Calculated properties

monoclinic AuCuO2Rb2 (space group C2/m, #12)
functional: B3LYP
calculated smallest direct gap: 2.651 eV

rhombohedral ordered LiGa0.5Al0.5Ge (space group R3m, #160)
functional: HSE06
calculated smallest direct gap: 0.614 eV

AlN (space group Fm-3m), +2% biaxial strain in the (111) plane
functional: r²SCAN
calculated smallest direct gap: 5.838 eV
experiment: AlN (F-43m): smallest direct gap = 5.93 eV (film, spectroscopic ellipsometry)

tetragonal O4SiTi (space group I-4, #82)
functional: PBE
calculated smallest direct gap: 4.210 eV

SSb2SeTe, 2D form
functional: PBEsol
calculated smallest direct gap: 1.091 eV

trigonal LaS3Y (space group P3m1, #156)
functional: HSE06@PBE
calculated smallest direct gap: 3.155 eV
experiment: LaS3Y (P21/m): band gap = 2.0 eV (at an unstated temperature)

tetragonal O2SnSr (space group P4mm, #99)
functional: optB88-vdW
calculated smallest direct gap: 1.587 eV

cubic Ba2O6SnTi (space group Fm-3m, #225), biaxial ε∥ = +2%, (001) plane
functional: GW (G0W0 from PBE)
calculated smallest direct gap: 4.031 eV

pyrochlore La2O7Ti2, -3% strain applied along the [110] axis
functional: PBE
calculated smallest direct gap: 2.756 eV
experiment: unstrained La2O7Ti2 (monoclinic perovskite, P21): band gap = 3.8 eV

BaCaHf2O6 (space group Pmm2), at 6 GPa
functional: r²SCAN
calculated smallest direct gap: 4.412 eV

orthorhombic BaO3Ti, biaxial ε∥ = -1%, (001) plane
functional: HSE03
calculated smallest direct gap: 4.037 eV
experiment: unstrained BaO3Ti (tetragonal, P4mm): smallest direct gap = 3.13 eV (single crystal, 298 K, from k^2 extrapolation, optical absorption edge)

orthorhombic ordered Cd0.5Zn0.5S0.5Se0.5 (space group Pmm2, #25), biaxial ε∥ = +1%, (010) plane
functional: HSE06@PBE
calculated smallest direct gap: 1.756 eV
experiment: Cd0.5Zn0.5S0.5Se0.5 (wurtzite, P63mc): band gap = 2.45 eV (film, 300 K, optical transmission)

tetragonal KO6ScZr2 (space group P4/mmm, #123)
functional: HSE06
calculated smallest direct gap: 3.441 eV

orthorhombic ordered Ge0.5Si0.5O2 (space group C222_1, #20)
functional: PBE
calculated smallest direct gap: 4.069 eV

monoclinic CuGaSSe (space group Cc, #9), biaxial ε∥ = -1.2%, (100) plane
functional: B3LYP
calculated smallest direct gap: 1.847 eV
experiment: unstrained CuGaSSe (I-42d): band gap = 2.08 eV (experimental value quoted from Samanta)

orthorhombic MgO5Zr2 (space group Cmcm, #63)
functional: HSE06@PBE
calculated smallest direct gap: 6.543 eV